Crystal; Space group; measured; Method; Mean atomic volume [Å³/atom]
orthorhombic BiBO3; #33; BiBO3 (P21/c): volume = 13.07 Å³/atom (diffraction); r2SCAN+rVV10; 11.8
Li2CoSiO4; P1; -; r2SCAN+U; 10.2
orthorhombic Ti3CuN; #63; -; PBEsol; 12.8
rhombohedral CaBi2S4; #166; -; HSE06+D3; 24.2
ThMn2H6; Imm2; -; r2SCAN; 9.0
triclinic Pb9C36ClF17; #1; -; r2SCAN+rVV10; 12.8
orthorhombic POCl3; #62; -; r2SCAN+D4; 24.2
tetragonal Ra4Sr2Bi2O11; #139; -; r2SCAN; 18.3
rhombohedral Ba2AsI; #166; -; PBE; 42.6
orthorhombic MoRuAs2; #31; -; r2SCAN; 15.7
Rb2AgNiF6; I4/mmm; -; r2SCAN+U; 15.1
Sr(OH)Cl·2H2O; Cm; -; r2SCAN+rVV10; 12.6